Mg2Ge in Fm-3m, on the lattice of Mg2Sn by PBE+D3 => VRH shear modulus G 27.45 GPa, Hill-averaged Young's modulus 57.62 GPa, c11 65.49 GPa, c12 -0.76 GPa, c44 24.20 GPa; vs measured: unstrained Mg2Ge (Fm-3m): shear modulus = 46.9 GPa (single crystal, isotropic average of measured single-crystal elastic constants), C11 = 118 GPa (single crystal, 298 K, adiabatic), C12 = 23 GPa, C44 = 46.5 GPa
CdZn2Se3 in #156 by Stillinger-Weber (force field) => VRH shear modulus G 29.73 GPa, Hill-averaged Young's modulus 76.92 GPa, c11 114.4 GPa, c12 45.24 GPa, c13 36.57 GPa, c33 96.55 GPa